First-principles data

r2SCAN+rVV10 gives MoWTe4 (P-3m1) (superlattice, 2/2 stacking) an E_f of -0.19 eV per atom.
MACE-MPA-0 (machine-learned potential) predicts that Nb5Pb (Cmmm) has a lowest optical phonon frequency at Γ (imaginary shown as negative) of 75.71 cm⁻¹.
LDA predicts that GaAl2N3 (P3m1) has a calculated E_g (direct) of 3.161 eV. When GaAl2N3 (alloy, P63mc) is measured, the band gap is 4.87 eV (film, optical transmittance and reflectance).
PET-OMat-S (machine-learned potential) gives InGa3Sb4 (Cm) a Debye temperature (elastic) of 222.5 K.